DFT results

Measurements on SnSe2 (trigonal, P-3m1) find a density of 6.01 g/cm³. hexagonal tin(IV) selenide (SnSe2) (P6222) was studied in GGA-PBE, where its cell length a equals 7.466 Å, its lattice constant c equals 8.014 Å, its crystal density equals 3.562 g/cm3, its mean NN distance equals 2.582 Å and its shortest interatomic contact equals 2.582 Å.

Within GGA-PBEsol, Mg substituting for Fe in FeNbO4 (F222) (1 in 6) is found to have a cell length a of 5.414 Å, a unit-cell parameter b of 5.414 Å, a lattice constant c of 9.931 Å, a ⟨dNN⟩ (dopant site, 6-fold coordination) of 2.077 Å and a volume change per atom of 0.092 %.

Within GGA-PBEsol, Ga substituting for Cd (site 1 of 3) in CdZnO2 (Cm) (16.7% Ga) is found to have a cell length a of 12.22 Å, a unit-cell parameter b of 3.378 Å, a lattice constant c of 8.122 Å, a ⟨dNN⟩ (dopant site, 4-fold coordination) of 1.881 Å and a volume change per atom of -2.677 %.

Within r²SCAN+D3(BJ), N substituting for S in Mo2SSe3 (P3m1) (1 in 4) is found to have a cell length a of 3.254 Å, a lattice constant c of 12.80 Å, a ⟨dNN⟩ (dopant site, 3-fold coordination) of 1.999 Å and a volume change per atom of -1.230 %.

Within GGA-PBEsol, a Zn dopant on an Ag site (Zn_{Ag}) (site 1 of 2) in epsilon-Ag3Sn (4.17% Zn) is found to have a cell length a of 4.742 Å, a unit-cell parameter b of 5.954 Å, a lattice constant c of 5.139 Å, a ⟨dNN⟩ (dopant site, 12-fold coordination) of 2.939 Å and a volume change per atom of -0.113 %.

Within PBE+D3(BJ), hexagonal ordered W0.5Mo0.5Se2 (P-6m2) is found to have a cell length a of 3.277 Å and a lattice constant c of 12.74 Å.

In4PAs2Sb (R3m) was studied in GGA-PBE, where its cell length a equals 4.411 Å and its lattice constant c equals 43.32 Å.

Within PBE+D3(BJ), rhombohedral ordered In0.5Ga0.5Se (R3m) is found to have a cell length a of 3.897 Å, a lattice constant c of 24.39 Å, a crystal density of 5.320 g/cm3, a mean NN distance of 2.572 Å and an average interlayer spacing of 8.129 Å.

Within GGA-PBEsol, trigonal Hf2Zr3NbN6 (P3m1) is found to have a cell length a of 3.113 Å and a lattice constant c of 16.32 Å.

Within GGA-PBEsol, rhombohedral Re4As6S3 (R3m) is found to have a cell length a of 6.969 Å and a lattice constant c of 17.13 Å.

Within GGA-PBEsol, Te2GeO6 (P21/c) is found to have a cell length a of 5.243 Å, a unit-cell parameter b of 6.858 Å, a lattice constant c of 8.914 Å, a crystal density of 5.324 g/cm3, a mean NN distance of 1.897 Å and a lattice parameter β (conventional cell) of 124.4 °.

Experiment gives NaPd3O4 (Pm-3n) a = 5.648 Å (cubic NaPt3O4 type, powder, diffraction). cubic NaPd3O4 (Pm-3n) was studied in GGA-PBE, where its cell length a equals 5.728 Å.

Within GGA-PBE, a Hg dopant on an Ag site (Hg_{Ag}) in hexagonal YAgO2 (P63/mmc) (under +1.2% of biaxial strain in the (0001) plane (on the ordered crystal's own axes), 1 in 8) is found to have a cell length a of 3.574 Å, a lattice constant c of 12.51 Å, a ⟨dNN⟩ (dopant site, 2-fold coordination) of 2.274 Å and a volume change per atom of 1.178 %.

A Ge dopant on a Sb site (Ge_{Sb}) in famatinite-type Cu3SbSe4 (1 in 4) was studied in GGA-PBE, where its cell length a equals 5.685 Å, its lattice constant c equals 11.35 Å, its ⟨dNN⟩ (dopant site, 4-fold coordination) equals 2.471 Å and its volume change per atom equals -1.730 %.

Within GGA-PBEsol, a Sn dopant on a Hf site (Sn_{Hf}) (site 2 of 2) in tetragonal ordered Hf0.8Zr0.2N (I4/mmm) (12.5% Sn) is found to have a cell length a of 3.200 Å, a lattice constant c of 22.79 Å, a ⟨dNN⟩ (dopant site, 6-fold coordination) of 2.289 Å and a volume change per atom of 2.224 %.

Within r²SCAN+D3(BJ), Nb substituting for W in WMoS4 (P-6m2) (1 in 4) is found to have a cell length a of 3.197 Å, a lattice constant c of 12.19 Å, a ⟨dNN⟩ (dopant site, 6-fold coordination) of 2.436 Å and a volume change per atom of 0.377 %.

Ga7AlP8 (P-4m2) was studied in GGA-PBEsol, where its cell length a equals 3.850 Å and its lattice constant c equals 21.76 Å.

A Ga dopant on a Hg site (Ga_{Hg}) (site 1 of 3) in hexagonal mercuric sulfide (HgS) (P63mc) (5.56% Ga) was studied in GGA-PBEsol, where its cell length a equals 4.162 Å, its lattice constant c equals 20.31 Å, its ⟨dNN⟩ (dopant site, 4-fold coordination) equals 2.328 Å and its volume change per atom equals -0.613 %.

Within r²SCAN, a H dopant on a F site (H_{F}) in cubic rubidium fluorosilicate (Rb2SiF6) (Fm-3m) (1 in 24) is found to have a cell length a of 8.380 Å, a mean dopant–nearest-neighbour distance of 1.521 Å and a volume change per atom of -0.159 %.

Within r²SCAN+D3(BJ), trigonal In2GaSeS3 (P3m1) is found to have a cell length a of 3.946 Å and a lattice constant c of 12.79 Å.

Within PBE+D3(BJ), trigonal NbMoS3Se (P3m1) is found to have a cell length a of 3.250 Å and a lattice constant c of 12.15 Å.

Within GGA-PBE, an In dopant on a Si site (In_{Si}) in rhombohedral ordered Sn0.25Si0.25Ge0.5 (R3m) (1 in 7) is found to have a cell length a of 4.192 Å, a lattice constant c of 20.71 Å, a ⟨dNN⟩ (dopant site, 4-fold coordination) of 2.662 Å and a volume change per atom of 1.658 %.

As measured, TiCl4 (phase not stated) has a density of 2.06 g/cm³ (194 K, solid). Within PBE+D3(BJ), TiCl4 (P2/c) is found to have a cell length a of 6.108 Å, a unit-cell parameter b of 7.216 Å, a lattice constant c of 5.912 Å, a crystal density of 2.540 g/cm3, a mean NN distance of 2.256 Å and a lattice parameter β (conventional cell) of 107.9 °.

An In dopant on an Al site (In_{Al}) (10-fold site) in rhombohedral RuCuAl4 (R-3m) (1 in 16) was studied in GGA-PBEsol, where its cell length a equals 4.090 Å, its lattice constant c equals 20.49 Å, its ⟨dNN⟩ (dopant site, 10-fold coordination) equals 2.804 Å and its volume change per atom equals 1.536 %.

Within GGA-PBE, rhombohedral NaLiClBr (R3m) is found to have a cell length a of 3.947 Å and a lattice constant c of 19.54 Å.

A Ga dopant on a Zn site (Ga_{Zn}) in tetragonal NiZnAl4 (I422) (1 in 4) was studied in GGA-PBEsol, where its cell length a equals 6.055 Å, its lattice constant c equals 4.801 Å, its ⟨dNN⟩ (dopant site, 10-fold coordination) equals 2.566 Å and its volume change per atom equals 0.685 %.

orthorhombic tungsten(VI) oxide (WO3) (Cmcm) was studied in GGA-PBEsol, where its cell length a equals 5.450 Å, its unit-cell parameter b equals 5.463 Å and its lattice constant c equals 7.506 Å.

Within PBE+D3(BJ), Cl on a lattice site (Cl_{Se}) in trigonal selenium (Se) (P3121) (under +3% of biaxial strain in the (0001) plane, 1 in 27) is found to have a cell length a of 4.183 Å, a lattice constant c of 5.025 Å, a ⟨dNN⟩ (dopant site, 2-fold coordination) of 2.761 Å and a volume change per atom of -0.487 %.

trigonal Cd3S2Se (P3m1) was studied in r²SCAN, where its cell length a equals 4.225 Å and its lattice constant c equals 20.64 Å.

Within PBE+D3(BJ), rhombohedral CdSnS2 (R3m) is found to have a cell length a of 4.064 Å, a lattice constant c of 22.55 Å, a crystal density of 4.561 g/cm3, a mean NN distance of 2.547 Å and an average interlayer spacing of 7.516 Å.

tetragonal LiFe2ZnAs2 (P4mm) was studied in GGA-PBE, where its cell length a equals 3.882 Å and its lattice constant c equals 5.719 Å.

A Ni dopant on a Co site (Ni_{Co}) in cubic ordered Ta0.5Nb0.5Co2 (F-43m) (1 in 16) was studied in GGA-PBEsol, where its cell length a equals 6.640 Å, its ⟨dNN⟩ (dopant site, 6-fold coordination) equals 2.355 Å and its volume change per atom equals 0.129 %.